Within HSE06@PBE, cubic perovskite cesium cadmium trichloride is found to have a computed Eg of 2.98 eV. In experiments on CsCdCl3 (P63/mmc), the optical gap is 4.75 eV (optical absorption).
rock-salt zirconium(IV) carbide (Fm-3m) was studied in r²SCAN, where its volume equals 13.1 A^3/atom. Experimentally, it has a volume of 12.98 Å³/atom (298 K, diffraction).
RbBrF2 (R-3m) was studied in DD-RSH-CAM, where its computed Eg equals 8.03 eV.
Sn2S3Se (Ima2) (-2% biaxial strain in the (001) plane) was studied in HISS, where its computed Eg equals 1.69 eV.
K3HCl2 (P-3m1) (-0.75% uniaxial strain along [11-20]) was studied in GGA-PBEsol (remark: without LO-TO splitting), where its ω_max(Γ) equals 615 cm-1.
Within HSE06, Ti2GeO (R-3m) (remark: without LO-TO splitting) is found to have an ω_max(Γ) of 501 cm-1.
Sr2CaPbTe4 (P2/m) was studied in BEEF-vdW, where its volume equals 37.1 A^3/atom.
Within LDA, PbGeTe3 (P-31m) is found to have a near-Fermi-level density of states (DOS, window half-width ≈ 0.4 eV) of 0.442 states/eV per atom and a maximum phonon frequency at Γ (simulation cell) of 266.0 cm-1.
lanthanum nickel borocarbide (LaNi2B2C) (I4/mmm) (on the lattice of LaIr2B2C) was studied in GGA-PBEsol, where its near-Fermi-level density of states (DOS, window half-width ≈ 0.2 eV) equals 0.471 states/eV per atom.
Within GGA-PBEsol, YZrLi2 (Fm-3m) is found to have a near-Fermi-level density of states (DOS, window half-width ≈ 0.2 eV) of 1.357 states/eV per atom, a Fermi velocity averaged over the Fermi surface of 2.298 10⁵ m/s, a Hill-averaged shear modulus GH of 21.45 GPa, an E_VRH of 55.22 GPa, an elastic stiffness c11 of 55.73 GPa and an elastic stiffness c12 of 36.94 GPa.
Within r²SCAN, BaPdSnSi2 (I4mm) is found to have a heat of formation of -0.50 eV atom⁻¹.
SnGe5Si2 (Cmm2) (+1.5% biaxial strain in the (001) plane) was studied in PET-OMat-S (machine-learned potential), where its softest optical mode frequency at q = 0 (negative if unstable) equals 65.53 cm-1.